Relaxed structures from a DFT study of P on Si's site in Si2ON2 (Cmc21)

They can include metastable forms and reference structures, such as a clean host or a free molecule. Learned potentials proposed many of the starting structures, and made any amorphous part.

A periodic cell (N64O32PSi63, charge -2, atomic moments summing to 0.6 μB), relaxed in r2SCAN with forces of up to 0.14 eV/Å left:
160
Lattice="-8.8846 0 9.712 8.8846 0 9.712 -8.8846 11.0019 0" pbc="T T T"
N -6.404 7.632 0.724
N -2.242 2.031 0.778
O -0.229 0.538 1.68
Si -7.553 10.34 2.341
Si -2.794 1.89 2.414
Si -1.563 4.667 2.437
Si -6.049 7.531 2.41
Si -10.307 10.256 2.398
O -4.476 7.143 2.67
O -8.887 9.569 2.941
N -6.394 9.058 3.093
N 1.962 0.716 3.202
N -2.462 3.413 3.198
N -6.945 6.235 3.158
N -2.117 0.607 3.301
Si 1.564 0.854 4.845
Si -7.306 6.356 4.834
Si -11.723 9.089 4.816
Si -6.045 9.138 4.771
Si -1.603 0.808 4.888
Si -5.997 3.592 4.855
Si -2.85 3.562 4.862
Si -1.575 6.326 4.855
O -0.02 1.165 5.096
O -4.422 3.91 5.095
O -8.88 6.634 5.112
O -4.458 9.409 5.074
N -6.378 2.083 5.612
N 2.505 2.083 5.624
N -6.912 4.846 5.599
N -1.925 4.811 5.617
N -6.4 7.617 5.571
N -2.505 7.563 5.606
N -6.949 10.348 5.609
N -2.505 2.069 5.651
N -10.822 10.303 5.654
Si -6.022 7.452 7.246
Si -6.047 1.923 7.308
Si -2.895 1.919 7.308
Si 2.928 1.928 7.283
Si -7.293 4.689 7.276
Si -1.555 4.659 7.29
Si 1.601 4.68 7.282
Si -11.747 7.425 7.279
Si -2.873 7.415 7.28
Si -10.463 10.169 7.312
Si -7.311 10.199 7.273
Si -1.56 10.166 7.306
O 4.498 1.579 7.543
O 0.026 4.34 7.534
O -8.868 4.375 7.511
O -4.454 7.094 7.493
O -4.471 1.591 7.552
O -8.881 9.883 7.57
N -7.026 0.655 7.973
N 1.958 0.707 8.034
N -6.392 3.44 8.041
N 2.565 3.457 8.03
N -10.835 6.179 8.046
N -6.943 6.208 8.02
N -1.941 6.17 8.036
N 1.948 6.202 8.025
N -2.516 8.919 8.03
N -6.39 8.95 8.022
N -1.977 0.673 8.064
N -2.483 3.422 8.053
N -11.388 8.925 8.062
P -7.749 0.785 9.523
Si -1.599 0.827 9.73
Si 1.559 0.847 9.7
Si -11.642 3.491 9.738
Si -6.003 3.556 9.733
Si -2.875 3.587 9.723
Si 2.934 3.582 9.707
Si -10.473 6.332 9.719
Si -7.319 6.333 9.699
Si -1.572 6.313 9.715
Si 1.596 6.356 9.702
Si -11.794 9.087 9.727
Si -6.028 9.083 9.697
Si -2.883 9.051 9.71
Si -14.949 9.161 9.685
Si 7.712 0.681 9.881
O -0.02 1.148 9.948
O -4.429 3.995 9.908
O 0.011 6.619 9.948
O -8.896 6.676 9.942
O -4.461 9.377 9.946
O 4.526 3.762 9.981
O -13.363 9.462 9.953
N -2.529 7.522 10.45
N -15.974 10.386 10.351
N -6.271 2.069 10.465
N -2.526 2.068 10.486
N 2.455 2.1 10.455
N -10.812 4.819 10.476
N -6.947 4.829 10.455
N -1.913 4.797 10.473
N 2.034 4.856 10.458
N -11.417 7.569 10.472
N -6.401 7.577 10.457
N -1.942 10.216 10.452
N -10.84 10.313 10.483
N -6.944 10.336 10.452
Si -6.004 1.929 12.113
Si 2.894 1.954 12.109
Si -7.295 4.677 12.133
Si -1.547 4.674 12.148
Si 1.614 4.712 12.126
Si -5.995 7.426 12.123
Si -2.847 7.453 12.143
Si -7.29 10.191 12.13
O 4.474 1.668 12.236
Si -2.874 1.924 12.17
Si -11.781 7.426 12.15
Si -10.45 10.172 12.153
O -8.871 4.385 12.404
O 0.039 4.364 12.351
O -4.429 7.091 12.376
O -8.866 9.87 12.383
O -4.429 1.618 12.476
N -1.931 0.679 12.905
N 1.985 0.703 12.878
N -2.457 3.427 12.919
N -6.368 3.455 12.9
N 2.524 3.457 12.89
N -10.854 6.177 12.899
N -6.932 6.198 12.884
N -1.933 6.181 12.895
N -11.368 8.928 12.905
N -6.36 8.945 12.87
N -2.485 8.952 12.87
Si -5.981 9.081 14.541
Si -1.563 0.82 14.584
Si 1.599 0.839 14.551
Si -5.999 3.581 14.563
Si -2.848 3.564 14.594
Si -7.304 6.334 14.555
Si -1.57 6.332 14.567
Si -11.768 9.085 14.576
O 0.021 1.133 14.79
O -4.423 3.892 14.825
O -8.882 6.652 14.795
O -4.419 9.396 14.816
N -6.922 4.832 15.321
N -1.94 4.824 15.334
N -6.38 7.579 15.305
N -2.485 7.575 15.323
N -10.848 10.323 15.337
N -6.915 10.321 15.276
N -2.46 2.063 15.358
Si -7.334 10.136 16.931
Si -1.563 4.672 17.003
Si -6.003 7.437 16.979
Si -2.777 1.869 17.06
O -8.883 9.706 17.121
O -4.436 7.091 17.226
N -6.363 8.953 17.712
N -1.805 0.667 17.807
N -2.442 3.413 17.766

A periodic cell (N64O32PSi63, charge -5), relaxed in r2SCAN with forces of up to 0.11 eV/Å left:
160
Lattice="-8.8846 0 9.712 8.8846 0 9.712 -8.8846 11.0019 0" pbc="T T T"
N -6.282 7.505 0.718
O -0.148 1 1.294
Si -7.893 10.921 1.829
Si -2.836 1.927 2.402
Si -1.547 4.667 2.432
Si -5.94 7.467 2.425
O -4.378 6.91 2.594
O -8.908 9.937 2.766
N 1.878 0.805 3.073
N -2.46 3.427 3.206
N -6.91 6.184 3.163
N -6.137 8.892 3.185
N -2.111 0.638 3.258
Si 1.534 0.788 4.724
Si -6.009 3.578 4.839
Si -7.266 6.357 4.83
Si -5.935 9.08 4.779
Si -1.63 0.807 4.871
Si -2.865 3.576 4.862
Si -1.554 6.333 4.871
Si -11.741 9.058 4.857
O -0.048 1.092 5.074
O -4.434 3.936 5.068
O -8.86 6.645 5.084
O -4.381 9.427 5.265
N -6.337 2.07 5.575
N -2.533 2.066 5.644
N 2.382 2.078 5.554
N -6.931 4.826 5.588
N -1.945 4.818 5.621
N -6.358 7.575 5.622
N -2.457 7.57 5.631
N -6.919 10.322 5.558
N -10.877 10.311 5.652
Si 2.767 1.951 7.214
Si -7.315 10.182 7.213
Si -6.117 1.885 7.307
Si -2.948 1.901 7.308
Si -7.283 4.686 7.269
Si -1.596 4.664 7.294
Si 1.554 4.705 7.27
Si -11.743 7.405 7.295
Si -5.972 7.449 7.268
Si -2.798 7.482 7.316
Si -10.483 10.166 7.309
O 4.334 1.744 7.39
O -4.517 1.543 7.545
O -0.016 4.354 7.507
O -8.871 4.452 7.518
O -8.898 9.857 7.502
O -4.393 7.176 7.551
N -7.215 0.679 7.786
N 1.888 0.694 8.006
N -6.386 3.44 8.009
N -2.5 3.403 8.046
N 2.429 3.442 8.027
N -6.891 6.198 8.023
N 1.942 6.199 8.021
N -6.403 8.954 8.016
N -1.997 0.669 8.067
N -10.824 6.178 8.057
N -1.947 6.162 8.055
N -11.395 8.916 8.065
N -2.367 8.943 8.059
N 6.483 0.556 8.212
Si -1.628 0.841 9.741
Si 1.537 0.828 9.681
Si -11.733 3.547 9.716
Si -5.974 3.55 9.711
Si -2.894 3.617 9.716
Si 2.858 3.573 9.685
Si -10.448 6.338 9.725
Si -7.289 6.323 9.685
Si -1.552 6.34 9.72
Si 1.615 6.347 9.715
Si -11.795 9.083 9.746
Si -6.01 9.091 9.678
Si -2.836 9.123 9.682
Si 7.564 0.819 9.778
O -4.413 4.132 9.821
Si -14.968 9.129 9.763
O 4.438 3.866 9.931
O -8.867 6.665 9.923
O -4.442 9.385 9.924
O -0.039 1.159 9.95
O 0.025 6.641 9.953
O -13.34 9.405 9.998
N -16.02 10.201 10.308
N 2.466 2.064 10.437
N -6.928 4.838 10.44
N 1.931 4.8 10.447
N -6.381 7.582 10.437
N -6.959 10.322 10.436
N -6.135 2.124 10.455
N -2.557 2.09 10.493
N 6.468 2.096 10.482
N -10.838 4.835 10.478
N -1.904 4.812 10.476
N -11.332 7.594 10.494
N -2.501 7.566 10.46
N -10.846 10.328 10.49
N -1.96 10.305 10.505
Si 2.872 1.935 12.106
Si -5.969 1.971 12.061
Si -7.279 4.669 12.106
Si 1.591 4.695 12.13
Si -6.004 7.416 12.103
Si -2.855 7.424 12.127
Si -7.3 10.175 12.12
Si -2.895 1.919 12.189
Si -1.559 4.666 12.153
Si -11.742 7.408 12.164
Si -10.471 10.172 12.17
Si -1.588 10.193 12.155
O 4.448 1.677 12.306
O -8.857 4.354 12.369
O 0.015 4.353 12.391
O -4.435 7.078 12.366
O -8.877 9.853 12.362
O -4.429 1.614 12.565
N -6.361 8.926 12.849
N -1.938 0.682 12.907
N 2.007 0.664 12.863
N -2.481 3.436 12.923
N 2.498 3.434 12.873
N -6.324 3.502 12.884
N -10.77 6.184 12.907
N -6.952 6.204 12.867
N -1.939 6.178 12.901
N -11.384 8.926 12.939
N -2.49 8.906 12.911
Si -6.025 3.568 14.545
Si -7.291 6.324 14.549
Si -6.006 9.059 14.532
Si -1.523 0.834 14.597
Si 1.623 0.813 14.555
O 0.057 1.213 14.614
Si -2.867 3.552 14.604
Si -1.547 6.319 14.572
Si -11.702 9.124 14.65
O -4.445 3.87 14.847
O -8.861 6.63 14.821
O -4.431 9.358 14.789
N -6.932 4.825 15.316
N -1.945 4.821 15.334
N -6.352 7.549 15.295
N -2.46 7.564 15.34
N -6.921 10.282 15.255
N -2.474 2.058 15.354
N -10.719 10.342 15.354
Si -2.931 1.868 17.042
Si -1.575 4.657 17.011
Si -5.979 7.431 16.989
O -8.791 9.352 17.023
Si -7.319 10.05 16.971
Si -10.216 10.315 17.094
O -4.416 7.004 17.187
P -0.063 1.137 17.671
N -2.521 3.437 17.747
N -6.228 8.942 17.714

A periodic cell (N64O32PSi63, charge -4, atomic moments summing to 0.5 μB), relaxed in r2SCAN with forces of up to 0.10 eV/Å left:
160
Lattice="-8.8846 0 9.712 8.8846 0 9.712 -8.8846 11.0019 0" pbc="T T T"
N -6.315 7.545 0.723
N -2.312 2.018 0.785
O -0.262 0.517 1.666
Si -7.637 10.464 2.186
Si -2.821 1.886 2.422
Si -1.549 4.654 2.43
Si -6.024 7.541 2.422
Si -10.281 10.271 2.389
O -4.45 7.084 2.677
O -8.872 9.632 2.987
N -6.356 9.024 3.134
N 1.943 0.761 3.164
N -2.451 3.407 3.2
N -6.939 6.239 3.163
N -2.149 0.599 3.302
Si 1.554 0.855 4.802
Si -5.988 3.634 4.845
Si -7.308 6.389 4.831
Si -11.733 9.085 4.814
Si -6.041 9.139 4.767
Si -1.616 0.797 4.881
Si -2.845 3.557 4.862
Si -1.569 6.312 4.855
Si -2.889 9.067 4.864
O -0.036 1.149 5.087
O -4.408 3.945 5.076
O -8.893 6.646 5.097
O -4.449 9.4 5.131
N -6.359 2.133 5.589
N 2.454 2.105 5.62
N -1.912 4.796 5.617
N -6.898 4.887 5.592
N -2.51 7.538 5.602
N -6.42 7.638 5.602
N -6.93 10.373 5.608
N -2.52 2.059 5.65
N -10.836 10.297 5.66
Si -2.919 1.898 7.309
Si -6.057 1.991 7.301
Si 2.869 1.956 7.274
Si -1.558 4.639 7.292
Si -7.259 4.74 7.274
Si 1.594 4.712 7.289
Si -11.763 7.42 7.282
Si -2.882 7.386 7.277
Si -6.026 7.482 7.259
Si -10.464 10.161 7.314
Si -7.307 10.222 7.263
Si -1.608 10.156 7.306
O -4.496 1.554 7.53
O 4.438 1.641 7.519
O 0.023 4.347 7.534
O -8.849 4.474 7.465
O -4.464 7.091 7.496
O -8.877 9.89 7.557
N -7.223 0.865 7.894
N 1.924 0.729 8.046
N -6.269 3.55 7.998
N 2.527 3.474 8.041
N -1.953 6.143 8.04
N -10.861 6.166 8.049
N 1.936 6.228 8.03
N -6.943 6.257 8.037
N -2.522 8.875 8.025
N -6.384 8.985 8.036
N 6.871 0.591 8.082
N -1.991 0.66 8.072
N -2.471 3.392 8.052
N -11.363 8.907 8.067
P -8.349 1.77 8.912
Si -1.627 0.831 9.741
Si 1.538 0.862 9.713
Si -11.662 3.481 9.73
Si -5.919 3.612 9.732
Si -2.868 3.609 9.722
Si 2.909 3.589 9.714
Si -10.467 6.316 9.717
Si -1.562 6.313 9.717
Si -7.309 6.357 9.711
Si 1.605 6.364 9.717
Si -2.88 9.046 9.704
Si -11.783 9.067 9.731
Si -6.03 9.114 9.711
O -4.364 4.187 9.845
Si -14.966 9.154 9.754
Si 7.706 0.703 9.879
O -8.894 6.67 9.94
O 0.012 6.652 9.945
O -13.335 9.395 9.948
O -4.459 9.407 9.947
O -0.044 1.17 9.963
O 4.505 3.791 9.963
N -15.968 10.248 10.376
N -1.926 10.202 10.437
N -2.564 2.075 10.493
N 2.452 2.101 10.47
N -6.036 2.17 10.473
N -10.814 4.802 10.472
N -1.854 4.783 10.47
N 1.98 4.835 10.457
N -6.909 4.871 10.46
N -2.547 7.509 10.45
N -11.381 7.557 10.482
N -6.412 7.618 10.479
N -10.837 10.309 10.487
N -6.958 10.358 10.473
Si -5.967 1.951 12.084
Si 2.871 1.965 12.133
Si -7.271 4.688 12.127
Si 1.605 4.73 12.135
Si -6.01 7.459 12.147
Si -2.855 7.459 12.146
Si -2.895 1.921 12.187
Si -1.542 4.672 12.154
Si -11.774 7.407 12.15
Si -10.46 10.168 12.158
Si -7.304 10.212 12.156
O 4.448 1.677 12.286
O -8.855 4.385 12.384
O 0.037 4.371 12.401
O -4.443 7.121 12.394
O -8.876 9.861 12.389
O -4.418 1.61 12.6
N -1.921 0.68 12.903
N 1.957 0.721 12.91
N -2.461 3.432 12.918
N -6.356 3.483 12.912
N 2.524 3.482 12.885
N -10.831 6.164 12.898
N -6.944 6.222 12.894
N -1.951 6.177 12.895
N -11.375 8.915 12.905
N -6.376 8.974 12.906
N -2.481 8.952 12.871
Si -1.566 0.808 14.589
Si 1.596 0.864 14.603
Si -6.013 3.592 14.566
Si -2.864 3.556 14.592
Si -1.579 6.329 14.567
Si -7.301 6.354 14.567
Si -6.009 9.122 14.591
O 0.009 1.159 14.802
O -4.433 3.895 14.846
O -8.884 6.657 14.81
O -4.427 9.404 14.814
N -2.487 2.049 15.345
N -1.949 4.816 15.33
N -6.919 4.855 15.332
N -6.397 7.605 15.323
N -2.503 7.567 15.323
N -10.821 10.289 15.315
N -6.919 10.361 15.357
Si -2.831 1.856 17.043
Si -1.56 4.665 16.999
Si -6.026 7.494 17.005
Si -7.365 10.238 17.065
O -4.455 7.113 17.223
O -8.917 9.777 17.199
N -6.357 9.004 17.736
N -2.442 3.398 17.758

A periodic cell (N64O32PSi63, charge -3), relaxed in r2SCAN with forces of up to 0.10 eV/Å left:
160
Lattice="-8.8846 0 9.712 8.8846 0 9.712 -8.8846 11.0019 0" pbc="T T T"
N -6.306 7.491 0.728
N -2.359 2.053 0.775
O -0.369 0.678 1.724
Si -2.825 1.898 2.429
Si -1.568 4.666 2.436
Si -6.007 7.437 2.419
Si -7.393 10.154 2.369
Si -10.228 10.356 2.375
O -4.438 7.051 2.708
O -8.851 9.63 2.964
N 1.959 0.624 3.213
N -2.459 3.421 3.208
N -6.967 6.193 3.16
N -6.341 8.928 3.183
N -2.194 0.604 3.336
Si 1.543 0.799 4.84
Si -6.003 3.615 4.827
Si -7.324 6.355 4.832
Si -11.733 9.103 4.802
Si -6.016 9.085 4.833
Si -1.629 0.805 4.894
Si -2.854 3.57 4.867
Si -1.564 6.321 4.871
Si -2.866 9.083 4.892
O -0.035 1.137 5.1
O -4.427 3.938 5.065
O -8.9 6.64 5.103
O -4.438 9.395 5.151
N 2.482 2.046 5.614
N -6.362 2.11 5.572
N -1.934 4.813 5.633
N -6.925 4.854 5.582
N -6.394 7.579 5.61
N -2.49 7.559 5.623
N -6.948 10.309 5.627
N -2.509 2.081 5.666
N -10.839 10.303 5.671
Si -2.907 1.911 7.315
Si 2.913 1.916 7.275
Si -6.032 1.976 7.258
Si -7.284 4.72 7.256
Si -1.575 4.657 7.307
Si 1.582 4.668 7.278
Si -11.763 7.431 7.279
Si -6.011 7.444 7.276
Si -2.864 7.425 7.297
Si -10.465 10.164 7.317
Si -7.309 10.182 7.289
Si -1.553 10.195 7.34
O -4.482 1.548 7.543
O 4.486 1.591 7.539
O 0.004 4.32 7.54
O -8.863 4.418 7.462
O -4.443 7.088 7.519
O -8.882 9.877 7.584
N 1.965 0.688 8.043
N -7.14 0.854 7.965
N 2.533 3.436 8.027
N -6.25 3.544 7.959
N -10.843 6.184 8.044
N -6.954 6.227 8.035
N -1.938 6.173 8.049
N 1.929 6.19 8.023
N -6.378 8.946 8.047
N -2.518 8.932 8.033
N -1.97 0.675 8.068
N -2.535 3.431 8.062
N -11.375 8.918 8.071
P -8.021 1.715 9.223
Si -1.584 0.816 9.732
Si 1.571 0.829 9.708
Si -11.692 3.516 9.738
Si -6.083 3.57 9.688
Si -2.909 3.561 9.736
Si 2.899 3.566 9.706
Si -10.477 6.33 9.72
Si -1.581 6.318 9.73
Si 1.591 6.316 9.711
Si -7.323 6.36 9.709
Si -11.786 9.07 9.735
Si -6.009 9.09 9.722
Si -2.856 9.08 9.721
Si -14.956 9.109 9.771
Si 7.731 0.777 9.944
O -0.006 1.135 9.949
O -8.9 6.676 9.944
O -4.492 3.799 10.011
O 4.479 3.831 9.961
O 0.004 6.598 9.972
O -13.338 9.392 9.969
O -4.445 9.393 9.962
N -6.653 2.093 10.386
N 1.946 4.791 10.45
N -1.894 10.24 10.427
N -2.485 2.065 10.483
N 2.471 2.072 10.46
N -10.835 4.828 10.481
N -1.984 4.805 10.477
N -6.934 4.864 10.452
N -2.529 7.538 10.453
N -11.389 7.567 10.495
N -6.405 7.593 10.484
N -15.929 10.189 10.483
N -10.839 10.31 10.488
N -6.948 10.325 10.476
Si -6.162 1.844 12.026
Si -2.948 1.912 12.134
Si 2.868 1.946 12.128
Si -7.296 4.672 12.126
Si 1.549 4.683 12.121
Si -2.84 7.491 12.149
O -4.534 1.612 12.212
Si -1.612 4.667 12.152
Si -11.764 7.409 12.167
Si -6.002 7.441 12.155
Si -10.489 10.18 12.164
Si -7.315 10.191 12.155
O 4.443 1.703 12.294
O -0.027 4.343 12.36
O -8.873 4.389 12.374
O -4.43 7.138 12.385
O -8.901 9.907 12.405
N -2.026 0.675 12.921
N 1.971 0.691 12.904
N -6.422 3.389 12.861
N -2.535 3.413 12.908
N 2.478 3.453 12.88
N -10.821 6.176 12.914
N -6.912 6.178 12.902
N -1.965 6.18 12.895
N -11.388 8.923 12.922
N -6.414 8.942 12.92
N -2.45 8.974 12.87
Si -6.041 3.535 14.532
Si -1.584 0.828 14.588
Si 1.588 0.842 14.584
Si -2.886 3.56 14.592
Si -7.293 6.327 14.574
Si -1.595 6.338 14.565
Si -6.016 9.106 14.6
O 0.001 1.161 14.756
O -4.469 3.868 14.799
O -8.872 6.643 14.811
O -4.436 9.402 14.805
N -6.942 4.801 15.311
N -1.974 4.824 15.326
N -6.39 7.581 15.333
N -2.505 7.583 15.322
N -2.485 2.068 15.362
N -10.819 10.322 15.352
N -6.917 10.359 15.377
Si -1.569 4.678 16.997
Si -6.024 7.465 17.015
Si -2.784 1.882 17.072
Si -7.332 10.231 17.087
O -4.45 7.098 17.235
O -8.879 9.768 17.232
N -1.813 0.695 17.813
N -2.462 3.434 17.767
N -6.356 8.974 17.761

A periodic cell (N32O16PSi31, charge -3), relaxed in r2SCAN with forces of up to 0.49 eV/Å left:
80
Lattice="8.8846 -5.5009 0 -8.8846 -5.5009 0 0 -5.5009 -9.712" pbc="T T T"
Si 2.971 -12.909 -9.673
Si 1.585 -10.174 -9.693
Si 2.846 -7.389 -9.667
O -4.409 -12.667 -9.537
O 4.539 -12.377 -9.522
O -0.015 -9.868 -9.477
N -2.478 -14.493 -9.003
N -1.94 -11.719 -8.984
N 2.545 -8.981 -8.96
N -2.531 -8.948 -8.98
N -1.777 -6.232 -9.014
N 1.969 -11.672 -8.947
N -6.087 -8.861 -8.942
N 1.949 -6.274 -8.934
O 0.073 -15.347 -8.694
Si 1.611 -6.275 -7.353
Si -1.558 -11.857 -7.315
Si 1.605 -11.833 -7.281
Si -5.966 -9.064 -7.327
Si -2.866 -9.081 -7.293
Si 2.873 -9.059 -7.279
Si 6.034 -9.122 -7.344
Si -1.475 -6.336 -7.324
O 0.015 -12.133 -7.052
O 4.457 -9.395 -7.043
O -4.395 -9.367 -6.874
O 0.053 -6.627 -6.9
N -2.467 -13.113 -6.562
N -1.932 -10.345 -6.565
N -2.439 -7.577 -6.557
N 2.482 -13.058 -6.484
N 6.914 -10.363 -6.547
N -6.848 -10.31 -6.508
N 1.969 -10.318 -6.501
N 2.497 -7.572 -6.504
Si -1.578 -10.212 -4.885
Si -2.867 -7.453 -4.892
Si 6.019 -7.479 -4.895
Si 2.866 -7.413 -4.857
Si -1.57 -4.719 -4.891
Si 1.6 -4.659 -4.884
Si 1.585 -10.155 -4.825
Si -6.04 -7.392 -4.825
O 0 -4.38 -4.65
O -0.012 -9.865 -4.636
O -4.436 -7.108 -4.63
O 4.461 -7.132 -4.631
N -1.94 -11.738 -4.157
N -2.515 -8.975 -4.136
N 6.37 -8.992 -4.124
N -6.451 -8.886 -4.076
N 2.471 -8.894 -4.07
N -1.937 -6.223 -4.117
N 2.001 -6.14 -4.088
N 1.965 -11.636 -4.027
Si 7.242 -6.37 -2.458
Si -2.899 -9.138 -2.448
Si 2.809 -9.05 -2.365
Si -1.543 -6.374 -2.449
Si 1.64 -6.29 -2.419
Si -2.923 -3.648 -2.447
Si 2.811 -3.494 -2.41
Si -7.387 -6.238 -2.327
O -0.066 -12.186 -2.221
O 4.386 -9.503 -2.218
O -4.496 -9.308 -2.232
O 0.047 -6.613 -2.247
N -2.143 -10.448 -1.7
N 1.665 -10.149 -1.69
N 6.371 -7.656 -1.708
N -2.438 -7.633 -1.707
N -6.423 -7.502 -1.651
N 2.638 -7.472 -1.689
N -1.97 -4.874 -1.689
N 1.925 -4.768 -1.664
P 0.551 -9.26 -0.494
Si -1.338 -10.159 -0.043
Si -2.848 -7.494 -0.035
Si -1.593 -4.694 -0.015
Si -2.828 -1.887 -0.025

A periodic cell (N64O32PSi63, charge -3), relaxed in r2SCAN:
160
Lattice="-8.8846 0 9.712 8.8846 0 9.712 -8.8846 11.0019 0" pbc="T T T"
N -6.29 7.5 0.752
Si -2.85 1.896 2.397
Si -1.557 4.652 2.425
Si -6.007 7.454 2.44
Si -10.386 10.182 2.414
Si -7.307 10.22 2.356
O -4.432 7.092 2.717
O -8.861 9.861 2.821
N -1.977 0.656 3.197
N 2.011 0.68 3.207
N -2.477 3.407 3.183
N -6.927 6.195 3.202
N -6.396 8.933 3.213
Si 1.583 0.831 4.833
Si -11.748 9.076 4.847
Si -1.572 0.809 4.852
Si -2.859 3.549 4.853
Si -6.003 3.59 4.894
Si -7.304 6.349 4.871
Si -1.57 6.304 4.858
Si -6.029 9.095 4.857
Si -2.877 9.055 4.859
O -0.003 1.138 5.102
O -4.421 3.91 5.099
O -8.887 6.65 5.107
O -4.442 9.38 5.125
N -2.515 2.04 5.623
N 2.451 2.09 5.644
N -1.929 4.79 5.613
N -6.913 4.853 5.629
N -2.507 7.536 5.614
N -6.406 7.596 5.645
N -10.823 10.304 5.626
N -6.925 10.341 5.644
N -6.386 2.1 5.653
Si -2.919 1.89 7.296
Si 2.826 1.949 7.301
Si -1.576 4.641 7.29
Si -7.266 4.701 7.312
Si 1.573 4.698 7.305
Si -11.76 7.413 7.289
Si -6.019 7.447 7.308
Si -2.878 7.389 7.293
Si -10.452 10.164 7.298
Si -7.301 10.194 7.304
Si -1.628 10.157 7.29
Si -6.073 1.948 7.375
O -4.487 1.534 7.536
O 4.393 1.661 7.53
O 0.001 4.347 7.538
O -8.857 4.397 7.492
O -4.453 7.073 7.528
O -8.875 9.856 7.552
N 6.75 0.575 8.047
N -7.219 0.841 8.031
N -2.491 3.393 8.042
N -6.259 3.53 8.029
N -1.947 6.149 8.049
N -10.84 6.163 8.043
N -2.516 8.882 8.041
N -1.964 0.664 8.057
N 1.919 0.703 8.074
N 2.47 3.45 8.074
N -6.955 6.229 8.065
N 1.943 6.202 8.056
N -11.353 8.908 8.05
N -6.361 8.965 8.07
P -8.326 1.758 9.228
Si -1.609 0.829 9.734
Si 1.554 0.842 9.746
Si 7.535 0.853 9.696
Si 6.03 3.528 9.71
Si -2.869 3.606 9.718
Si 2.87 3.58 9.738
Si -10.454 6.308 9.717
Si -7.301 6.34 9.744
Si -1.546 6.322 9.72
Si 1.605 6.334 9.74
Si -11.758 9.06 9.72
Si -5.988 9.104 9.746
Si -2.827 9.095 9.721
Si -5.927 3.59 9.757
Si -14.934 9.111 9.767
O -4.369 4.157 9.887
O -13.312 9.362 9.934
O -0.028 1.154 9.985
O 4.451 3.889 9.951
O -8.886 6.656 9.966
O 0.023 6.666 9.961
O -4.412 9.414 9.993
N 6.382 2.027 10.443
N -1.844 10.297 10.444
N -6.056 2.138 10.487
N -2.546 2.074 10.485
N 2.48 2.078 10.503
N -10.825 4.796 10.465
N -1.86 4.796 10.47
N 1.935 4.806 10.492
N -6.903 4.854 10.489
N -11.371 7.55 10.478
N -6.391 7.604 10.501
N -2.492 7.554 10.467
N -15.875 10.198 10.483
N -10.828 10.307 10.479
N -6.928 10.341 10.504
O -8.829 1.166 10.74
Si -5.97 1.918 12.097
Si -7.279 4.661 12.148
Si -11.754 7.407 12.147
Si -2.856 7.433 12.141
Si -2.889 1.92 12.175
Si 2.873 1.93 12.176
Si -1.547 4.668 12.154
Si 1.592 4.685 12.171
Si -6.012 7.44 12.174
Si -10.454 10.169 12.152
Si -7.303 10.19 12.181
O 4.447 1.61 12.385
O -8.867 4.38 12.39
O 0.022 4.353 12.436
O -4.433 7.122 12.4
O -8.877 9.844 12.392
O -4.409 1.601 12.588
N -1.914 0.682 12.894
N 1.948 0.693 12.946
N -6.391 3.434 12.934
N -2.476 3.436 12.909
N 2.513 3.443 12.926
N -10.828 6.162 12.898
N -6.93 6.193 12.918
N -1.94 6.18 12.898
N -11.373 8.917 12.9
N -2.48 8.939 12.888
N -6.385 8.951 12.94
Si -1.577 0.811 14.581
Si 1.579 0.846 14.638
Si -6.025 3.576 14.581
Si -2.878 3.561 14.579
Si -7.302 6.337 14.588
Si -1.573 6.318 14.573
Si -6.029 9.111 14.627
O -0.009 1.156 14.827
O -4.445 3.901 14.84
O -8.885 6.645 14.819
O -4.436 9.402 14.821
N -2.516 2.047 15.328
N -1.945 4.808 15.326
N -6.399 7.588 15.35
N -2.505 7.559 15.323
N -10.826 10.288 15.305
N -6.928 4.836 15.351
N -6.937 10.348 15.403
Si -2.897 1.876 17.011
Si -1.56 4.651 16.999
Si -6.033 7.477 17.03
Si -7.381 10.249 17.117
O -4.453 7.119 17.242
O -8.943 9.809 17.235
N -2.481 3.404 17.743
N -6.391 8.979 17.771
